Ti3IrCo2 (P4/mmm) / LDA / N(E) within ~0.2 eV of E_F: 1.184 states/eV per atom / maximum local spin moment: 0.000 μB
CuHg2GaTe4 (No. 82) / r²SCAN (remark: without LO-TO splitting) / highest phonon wavenumber at q = 0 (without LO–TO splitting): 202 cm⁻¹
Sc5Co4Ni (No. 123), +2.4% uniaxial deformation along [100], cell otherwise fixed / PBEsol / magnetic moment per atom: 0.09 Bohr magnetons per atom
NaBe4Sb3 (No. 166) / r²SCAN / density ρ: 4.330 g/cm³ / mean NN distance: 2.534 angstrom / unit-cell edge length a: 4.097 angstrom / cell parameter along the c axis: 33.59 angstrom / avg. 1NN shell distance (Sb site): 2.535 angstrom
AlB2-type BaGa2 (P6/mmm) / HSE12s / average volume per atom: 29.4 Å³ per atom
Ba3Ca (No. 65) / r²SCAN+SOC (remark: doubtful) / avg. Fermi velocity v_F: 2.429 10⁵ m/s
Cs2Na2Mg4SbAs3 (No. 107), -1.2% isotropic strain within the (001) plane / PBEsol / lowest optical-branch frequency at the BZ center (negative for an imaginary mode): 53.06 cm⁻¹
CdAgCu (No. 107) / PBEsol / (ρλ)_avg over directions: 8.322 10⁻¹⁶ Ω m² / in-plane ρλ product: 7.893 10⁻¹⁶ Ω m² / ρλ along the c-axis: 9.336 10⁻¹⁶ Ω m² / polycrystalline Poisson's ratio ν (Hill average): 0.388
AgZnAsS4 (No. 82) / r²SCAN (remark: without LO-TO splitting) / highest phonon wavenumber at q = 0 (without LO–TO splitting): 390 cm⁻¹
GaSc2BP4 (No. 6) / PBEsol / lowest optical-branch frequency at the BZ center (negative for an imaginary mode): 71.41 cm⁻¹
Ba2Zn4Al2SiGe (Amm2) / r²SCAN / maximum first-shell bond length around germanium: 2.694 angstrom
NbFe4Pd (No. 216) / MACE-MPA-0 (machine-learned potential) / VRH shear modulus G: 88.04 GPa / modulus of elasticity (Hill average): 228.5 GPa / elastic constant C11: 282.9 GPa / elastic constant C12: 141.1 GPa / elastic constant C44: 101.7 GPa / polycrystalline Poisson's ratio ν (Hill average): 0.298
KO (No. 12) / HISS / calculated E_gap: 4.50 eV
ZrVBr6 (No. 162), at p = 3 GPa / vdW-DF2 / calculated E_gap: 0.51 eV
TaMoCN (No. 25) / HSE12 / N(E) within ~0.2 eV of E_F: 0.046 states/eV per atom
Hg2SnGeSb4 (No. 82) / r²SCAN (remark: without LO-TO splitting) / highest phonon wavenumber at q = 0 (without LO–TO splitting): 205 cm⁻¹
BaIn2 (No. 191) / PBEsol / lowest optical-branch frequency at the BZ center (negative for an imaginary mode): 16.63 cm⁻¹
NaLaTe2 (No. 166) / PBEsol+D3(BJ) / θ_D from the mean sound velocity: 196.8 K
AgZnGaAl2 (No. 107) / r²SCAN / average volume per atom: 18.4 Å³ per atom
hcp Ga / vdW-DF-cx / average volume per atom: 18.9 Å³ per atom [observed: Ga (Cmcm): volume 18.68 Å³/atom (257 K, diffraction)]
KGeSb (No. 186) / HSE06 / calculated E_gap: 0.76 eV
Y2Rh2In (Immm) / r²SCAN / E_f: -0.86 eV/atom
LiNbO3 (No. 99) / r²SCAN / E_f: -2.77 eV/atom [observed: LiNbO3 (rhombohedral, R3c): formation enthalpy -1342 kJ/mol (powder, 298 K, oxide melt solution calorimetry with thermochemical cycle)]
BaSrSn2Se4 (P2/m) / PET-OMat-S (machine-learned potential) / average volume per atom: 31.5 Å³ per atom
cotunnite HfO2 (Pnma) / PBEsol / lowest optical-branch frequency at the BZ center (negative for an imaginary mode): 83.17 cm⁻¹ / one-third of the trace of the high-frequency dielectric tensor: 5.782 / isotropically averaged refractive index n(λ → ∞): 2.405 [observed: HfO2 (phase not stated): electronic permittivity 4 (from refractive index squared), refractive index 1.95 (infrared)]
WTaTiC3 (No. 174) / HSE06 / compression modulus: 306 GPa
InMnGaF6 (P312) / HSE06+SOC / magnetic moment per atom: 0.56 Bohr magnetons per atom
FeAlF5 (No. 71) / HSE06 / unit-cell edge length a: 3.572 angstrom / lattice parameter b: 6.250 angstrom / cell parameter along the c axis: 7.471 angstrom / density ρ: 3.541 g/cm³ / mean NN distance: 1.819 angstrom [observed: a = 3.557, b = 6.203, c = 7.429 Å (diffraction, on the paper's own axes)]
Sr2Ca4TeSe5 (C2) / optB86b-vdW (remark: doubtful: it includes the strain energy of another functional's geometry) / E_f: -2.04 eV/atom
zincblende MgTe, -1% axial strain in the [001] direction / PBEsol+D3(BJ)-ATM (remark: without LO-TO splitting) / highest phonon wavenumber at q = 0 (without LO–TO splitting): 251 cm⁻¹ [observed: unstrained MgTe (phase not stated): zone-centre TO phonon 235 cm⁻¹ (300 K, Raman spectroscopy)]
Rb2Sb2STe3 (P1) / HSE06 / calculated E_gap: 1.80 eV
Hf2GeN (No. 194) / r²SCAN+rVV10 / E_f: -1.29 eV/atom